Calculated properties

Compound  Symmetry  Case  lab value  Method  Result
HgZnSSe  R3m  -1.5% biaxial strain in the (0001) plane  -  GGA-PBEsol  a-axis length 3.972 Å; cell length c 20.52 Å; mass per unit volume 6.698 g cm⁻³; ⟨d$_{NN}$⟩ 2.426 Å; d$_{min}$(Hg–first shell) 2.494 Å; longest Hg–X distance (X = first-shell neighbor) 2.610 Å
Sc2Fe2CoAl  C2/m  -2% biaxial strain in the (100) plane  -  GGA-PBEsol  a-axis length 8.638 Å; lattice parameter b 4.819 Å; cell length c 4.803 Å; mass per unit volume 5.734 g cm⁻³; ⟨d$_{NN}$⟩ 2.534 Å; d$_{min}$(Co–first shell) 2.402 Å
T′-La$_2$CuO$_4$  I4/mmm  -  a = 3.77, c = 13.25 Å (K2NiF4 type); La2CuO4 (Cmce): density 7.03 g/cm³ (single crystal, annealed in N2)  r²SCAN  a-axis length 3.992 Å; cell length c 12.60 Å; mass per unit volume 6.706 g cm⁻³; ⟨d$_{NN}$⟩ 2.210 Å; d$_{min}$(O–first shell) 1.996 Å; longest O–X distance (X = first-shell neighbor) 2.371 Å
Sr$_2$Si$_3$  Cmcm  +2.4% biaxial strain in the (001) plane  unstrained Sr2Si3 (phase not stated): density 3.197 g/cm³ (X-ray)  r²SCAN  a-axis length 4.889 Å; lattice parameter b 26.30 Å; cell length c 3.964 Å; mass per unit volume 3.381 g cm⁻³; ⟨d$_{NN}$⟩ 2.765 Å; d$_{min}$(Si–first shell) 2.363 Å
B2 IrAl  -  at 8 GPa  IrAl (B2, Pm-3m) at ambient pressure: a = 2.977 Å; IrAl (Pm-3m) at ambient pressure: density 13.709 g/cm³ (X-ray)  r²SCAN  a-axis length 2.965 Å; mass per unit volume 13.97 g cm⁻³; ⟨d$_{NN}$⟩ 2.567 Å; d$_{min}$(Ir–first shell) 2.567 Å; longest Ir–X distance (X = first-shell neighbor) 2.567 Å; change in cell volume -2.912 %
LiO$_3$  Imm2  -  a = 3.053, b = 4.931, c = 5.197 Å (diffraction, on the paper's own axes)  r²SCAN  a-axis length 2.723 Å; lattice parameter b 4.982 Å; cell length c 5.449 Å; mass per unit volume 2.468 g cm⁻³; ⟨d$_{NN}$⟩ 1.538 Å; d$_{min}$(Li–first shell) 2.097 Å
Ge$_6$SiC  P3m1  -1.2% biaxial strain in the (0001) plane  -  r²SCAN  a-axis length 3.768 Å; cell length c 12.60 Å; mass per unit volume 5.103 g cm⁻³; ⟨d$_{NN}$⟩ 2.252 Å; d$_{min}$(C–first shell) 1.988 Å; longest C–X distance (X = first-shell neighbor) 1.988 Å
ScTiRu6B  I-4m2  -  -  r²SCAN  a-axis length 5.597 Å; cell length c 7.942 Å; mass per unit volume 9.479 g cm⁻³; ⟨d$_{NN}$⟩ 2.244 Å
RhGe$_2$  Fm$\bar{3}$m  -  -  r²SCAN  a-axis length 5.886 Å; mass per unit volume 8.082 g cm⁻³; ⟨d$_{NN}$⟩ 2.549 Å
PtPd2Au  P4/mmm  +2% biaxial strain in the (001) plane  -  r²SCAN  a-axis length 2.866 Å; cell length c 7.658 Å; mass per unit volume 15.96 g cm⁻³; ⟨d$_{NN}$⟩ 2.770 Å; d$_{min}$(Pd–first shell) 2.752 Å; longest Pd–X distance (X = first-shell neighbor) 2.866 Å
V$_3$Cr$_5$  P4/mmm  -  -  r²SCAN  a-axis length 2.868 Å; cell length c 11.56 Å; mass per unit volume 7.206 g cm⁻³; ⟨d$_{NN}$⟩ 2.464 Å; d$_{min}$(V–first shell) 2.488 Å; longest V–X distance (X = first-shell neighbor) 2.529 Å
Li$_6$PO$_5$I  F$\bar{4}$3m  -  -  HSE  a-axis length 8.399 Å; mass per unit volume 3.133 g cm⁻³; ⟨d$_{NN}$⟩ 1.870 Å; d$_{min}$(I–first shell) 2.974 Å; longest I–X distance (X = first-shell neighbor) 2.974 Å
BaCoSn3  I4mm  -  -  r²SCAN  a-axis length 4.797 Å; cell length c 11.00 Å; mass per unit volume 7.244 g cm⁻³; ⟨d$_{NN}$⟩ 2.717 Å; d$_{min}$(Ba–first shell) 3.462 Å; longest Ba–X distance (X = first-shell neighbor) 3.839 Å
In$_5$Te$_6$  C2/m  -4.5% biaxial strain in the (010) plane  -  r²SCAN  a-axis length 7.148 Å; lattice parameter b 13.48 Å; cell length c 7.168 Å; mass per unit volume 6.839 g cm⁻³; ⟨d$_{NN}$⟩ 2.936 Å; d$_{min}$(Te–first shell) 2.930 Å
Fr$_4$CdP$_2$  R$\bar{3}$m  -  -  r²SCAN  a-axis length 6.362 Å; cell length c 28.68 Å; mass per unit volume 5.285 g cm⁻³; ⟨d$_{NN}$⟩ 3.140 Å
LaPdInGa$_2$  Imm2  -  -  r²SCAN  a-axis length 4.376 Å; lattice parameter b 4.486 Å; cell length c 11.03 Å; mass per unit volume 7.664 g cm⁻³; ⟨d$_{NN}$⟩ 2.672 Å; d$_{min}$(In–first shell) 2.635 Å